- Gd(OH)3·H2O [P21], compare: mixture: RPBE RPBE equilibrium volume 9.97 A^3/atom, E_form (GGA-RPBE) -1.505 eV/atom, maximum local magnetic moment (RPBE) 6.86 μ_B
- Li7Rh [Pmna, No. 53], compare: mixture: RPBE RPBE equilibrium volume 16.70 A^3/atom, E_form (GGA-RPBE) -0.035 eV/atom
- Ti2FeRh5B2 [P4/mbm], compare: mixture: RPBE RPBE equilibrium volume 12.97 A^3/atom, E_form (GGA-RPBE) -0.582 eV/atom, maximum local magnetic moment (RPBE) 3.16 μ_B
- GeIn2Na2S6 [I-42d, No. 122], compare: mixture: RPBE RPBE equilibrium volume 29.10 A^3/atom, E_form (GGA-RPBE) -0.721 eV/atom; vs lab value: GeIn2Na2S6 (Cc): volume = 25.07 Å³/atom (293 K, diffraction)